monoclinic Sn2GeSe6 (C2/m), free-standing 2D crystal, number of layers: 3 by HSE06 → computed Eg (direct) 0.933 eV
orthorhombic ordered Ge0.5Si0.5O2 (C2221), (110) slab, t_film = 5.0 Å by HSE06@PBE → computed Eg (direct) 6.335 eV
delafossite CuGaO2, (11-20) slab, t_film = 5.9 Å by optB88-vdW → computed Eg (direct) 0.615 eV [experiment: bulk CuGaO2 (Pna21): band gap 1.47 eV (powder, diffuse reflectance absorption edge)]
orthorhombic AgNO2 (Imm2), free-standing 2D crystal, number of layers: 1 by PBE0@PBE → computed Eg (direct) 4.023 eV